Simulation summary

Task: estimate the PBEsol result for rock-salt CsCl [Fm-3m, #225] (at 3 GPa) (remark: without LO-TO splitting).
Answer: highest zone-center phonon frequency 137 cm⁻¹
When CsCl (Pm-3m) is measured, the highest zone-centre phonon is 101 cm⁻¹ (film, far-infrared transmission).